Calculated properties

We ran OFR2 on MnCo3Ga2 (P-3m1) and found that its magnetization M is 0.79 μB/atom. When monoclinic C4H3Cl2NS (P21/c, #14) (at 3 GPa) is calculated with r2SCAN+D3(BJ), the minimum optical phonon frequency ω_min at the Γ point (imaginary modes negative) is 25.89 1/cm. In experiments on VSe2 (1T trigonal, P-3m1), the bulk modulus is 46.5 GPa (300 K, high-pressure powder x-ray diffraction). We ran DFT-LDA on 1T-vanadium diselenide (P-3m1, #164) (at 0.5 GPa) (remark: doubtful) and found that its B_0 is 57 GPa. We ran DFT-LDA on Co2GaGe (Fm-3m) and found that its magnetization M is 0.22 μB/atom.